Calculated properties

In experiments on TbCo2Si2 (I4/mmm), the volume is 14.82 Å³/atom (diffraction). We ran PET-OMat-S (machine-learned potential) on TbCo2Si2 in I4/mmm and found that its atomic volume is 14.7 Å^3/atom.
We ran PET-MAD-S 1.6 (machine-learned potential) on Mg2CuInS4 in I-42m (remark: without LO-TO splitting) and found that its maximum zone-center phonon frequency (no LO-TO splitting) is 357 cm-1.